With PBE+D3(BJ), we obtain for AlBNAs (P-6m2) (+1% biaxial strain in the (0001) plane) an a-axis length of 3.289 Å, a c of 6.596 Å, a ρ_calc of 3.405 g cm⁻³, an average nearest-neighbor distance ⟨dNN⟩ of 1.899 Å, a min. Al–1NN distance of 1.899 Å and a longest Al–X distance (X = first-shell neighbor) of 1.899 Å. Calculations on In₃GaAl₂Sb₆ (P-4m2) ((001) plane strained biaxially by +2%) with PBEsol yield an a-axis length of 4.578 Å, a c of 18.47 Å, a ρ_calc of 5.141 g cm⁻³, an average nearest-neighbor distance ⟨dNN⟩ of 2.730 Å, a min. Sb–1NN distance of 2.699 Å and a longest Sb–X distance (X = first-shell neighbor) of 2.820 Å. Calculations on VMoGeSi3 (Amm2) with r2SCAN yield an a-axis length of 4.524 Å, a b lattice parameter of 4.530 Å, a c of 7.875 Å, a ρ_calc of 6.252 g cm⁻³, an average nearest-neighbor distance ⟨dNN⟩ of 2.576 Å and a min. Mo–1NN distance of 2.579 Å. With PBEsol, we obtain for SnSi₃CGe₃ (Cm) ((010) plane strained biaxially by +0.75%) an a-axis length of 12.65 Å, a b lattice parameter of 3.755 Å, a c of 6.700 Å, a ρ_calc of 4.583 g cm⁻³, an average nearest-neighbor distance ⟨dNN⟩ of 2.202 Å and a min. Si–1NN distance of 1.911 Å. With PBE, we obtain for IrMoO4 (Cmmm) (at 10 GPa) (remark: not the ground state) an a-axis length of 6.385 Å, a b lattice parameter of 6.447 Å, a c of 3.141 Å, a ρ_calc of 9.045 g cm⁻³, an average nearest-neighbor distance ⟨dNN⟩ of 1.962 Å and a min. O–1NN distance of 1.941 Å. With r2SCAN, we obtain for Bi₄O₄TeSe (Cmmm) an a-axis length of 5.582 Å, a b lattice parameter of 12.57 Å, a c of 5.582 Å, a ρ_calc of 9.386 g cm⁻³ and an average nearest-neighbor distance ⟨dNN⟩ of 2.540 Å. With PBEsol, we obtain for ordered In₀.₅Ga₀.₅AlO₃ (Cm) ((010) plane strained biaxially by +0.75%) an a-axis length of 12.41 Å, a b lattice parameter of 3.055 Å, a c of 5.938 Å, a ρ_calc of 5.069 g cm⁻³, an average nearest-neighbor distance ⟨dNN⟩ of 1.856 Å and a min. Al–1NN distance of 1.771 Å. Calculations on cubic perovskite rubidium germanium triiodide with PBE yield an a-axis length of 5.984 Å, a ρ_calc of 4.176 g cm⁻³, an average nearest-neighbor distance ⟨dNN⟩ of 3.240 Å, a min. Ge–1NN distance of 2.992 Å and a longest Ge–X distance (X = first-shell neighbor) of 2.992 Å. As measured, it has a = 5.994 Å (diffraction). With PBE, we obtain for AlAg (C2/m) ((100) plane strained biaxially by +0.5%) an a-axis length of 9.657 Å, a b lattice parameter of 2.955 Å, a c of 4.806 Å, a ρ_calc of 6.590 g cm⁻³, an average nearest-neighbor distance ⟨dNN⟩ of 2.774 Å and a min. Ag–1NN distance of 2.774 Å. With PBEsol, we obtain for beta-trisilicon tetranitride (uniaxial strain ε = +2% along [0001]) an a-axis length of 7.598 Å, a c of 2.969 Å, a ρ_calc of 3.138 g cm⁻³, an average nearest-neighbor distance ⟨dNN⟩ of 1.737 Å, a min. N–1NN distance of 1.734 Å and a longest N–X distance (X = first-shell neighbor) of 1.755 Å. When unstrained Si3N4 (β, P63/m) is measured, a = 7.59, c = 2.9 Å and the density is 3170 kg/m³. Calculations on trigonal tellurium (P3₁21) ((0001) plane strained biaxially by +1%) with PBE yield an a-axis length of 4.561 Å, a c of 5.916 Å, a ρ_calc of 5.963 g cm⁻³, an average nearest-neighbor distance ⟨dNN⟩ of 2.885 Å, a min. Te–1NN distance of 2.885 Å and a longest Te–X distance (X = first-shell neighbor) of 2.885 Å. In experiments on unstrained Te (hexagonal-rhombohedral, P3121), the density is 6.24 g/cm³ (293 K). In experiments on unstrained Te (trigonal (A8), P3121), a = 4.457, c = 5.927 Å. Calculations on Ca₅OSe₄ (I4/mmm) (pressure: 8 GPa) with PBEsol yield an a-axis length of 3.908 Å, a c of 27.11 Å, a ρ_calc of 4.270 g cm⁻³, an average nearest-neighbor distance ⟨dNN⟩ of 2.599 Å, a min. Se–1NN distance of 2.662 Å and a longest Se–X distance (X = first-shell neighbor) of 2.962 Å. Calculations on ordered HfRuAs₀.₅P₀.₅ (P-6) ((0001) plane strained biaxially by +2%) with LDA yield an a-axis length of 6.502 Å, a c of 7.514 Å, a ρ_calc of 12.04 g cm⁻³, an average nearest-neighbor distance ⟨dNN⟩ of 2.534 Å, a min. P–1NN distance of 2.437 Å and a longest P–X distance (X = first-shell neighbor) of 2.712 Å. With PBEsol, we obtain for Pb₃ZrTi₂O₉ (Pmm2) ((001) plane strained biaxially by -1%) an a-axis length of 3.918 Å, a b lattice parameter of 11.65 Å, a c of 4.387 Å, a ρ_calc of 7.898 g cm⁻³, an average nearest-neighbor distance ⟨dNN⟩ of 2.011 Å and a min. Ti–1NN distance of 1.752 Å. With PBEsol, we obtain for an atomically thin sheet of germanium(II) selenide (uniaxially strained by +0.8% along a shortest lattice vector) an a-axis length of 3.970 Å, a b lattice parameter of 4.035 Å, an average nearest-neighbor distance ⟨dNN⟩ of 2.506 Å, a thickness between the outermost atoms of 2.652 Å, a min. Ge–1NN distance of 2.506 Å and a longest Ge–X distance (X = first-shell neighbor) of 3.001 Å. Calculations on Cs₂AuCoF₆ (Fm-3m) with PBEsol (remark: doubtful) yield an a-axis length of 8.606 Å and a ⟨dNN⟩ (Au site, 6-fold coordination) of 2.420 Å. With PBEsol, we obtain for LaCu₂AlO₄ (C2/m) an a-axis length of 11.33 Å, a b lattice parameter of 3.286 Å, a c of 5.935 Å, a ρ_calc of 5.422 g cm⁻³, an average nearest-neighbor distance ⟨dNN⟩ of 1.892 Å and a β angle of the conventional unit cell of 98.15 degrees. Calculations on IrNiSi4 (R-3m) (at 2 GPa) with PBEsol yield an a-axis length of 3.903 Å, a c of 19.15 Å, a ρ_calc of 7.165 g cm⁻³ and an average nearest-neighbor distance ⟨dNN⟩ of 2.353 Å. With PBEsol, we obtain for ordered Hf₀.₅Ti₀.₅O₂ (P-4m2) an a-axis length of 3.467 Å, a c of 5.112 Å, a ρ_calc of 7.846 g cm⁻³ and an average nearest-neighbor distance ⟨dNN⟩ of 1.977 Å. Experimentally, Hf0.5Ti0.5O2 (Pbcn) has a density of 7.21 g/cm³. With PBEsol, we obtain for LaLuAl₂O₆ (R32) (uniaxial strain ε = -1% along [0001]) an a-axis length of 5.307 Å, a c of 12.70 Å, a ρ_calc of 7.463 g cm⁻³, an average nearest-neighbor distance ⟨dNN⟩ of 1.974 Å, a min. Lu–1NN distance of 2.229 Å and a longest Lu–X distance (X = first-shell neighbor) of 2.229 Å. With PBE, we obtain for Dy₂Mn₄Ni₁₃Si₉ (Fmmm) an a-axis length of 10.88 Å, a b lattice parameter of 11.21 Å and a c of 11.57 Å. Calculations on TiReSe₄ (P-6m2) (pressure: 1.5 GPa) with PBE+D3(BJ) yield an a-axis length of 3.371 Å, a c of 12.00 Å, a ρ_calc of 7.735 g cm⁻³, an average nearest-neighbor distance ⟨dNN⟩ of 2.526 Å, a min. Re–1NN distance of 2.518 Å and a longest Re–X distance (X = first-shell neighbor) of 2.518 Å. With r2SCAN, we obtain for Nb₂CSi (R-3m) an a-axis length of 3.206 Å, a c of 19.13 Å, a ρ_calc of 6.610 g cm⁻³ and an average nearest-neighbor distance ⟨dNN⟩ of 2.327 Å. Calculations on an atomically thin sheet of ordered Zr₀.₅Ti₀.₅Te₂ with PBEsol yield an a-axis length of 3.753 Å, a b lattice parameter of 6.564 Å, an average nearest-neighbor distance ⟨dNN⟩ of 2.783 Å, a thickness between the outermost atoms of 3.616 Å, a min. Te–1NN distance of 2.766 Å and a longest Te–X distance (X = first-shell neighbor) of 2.859 Å.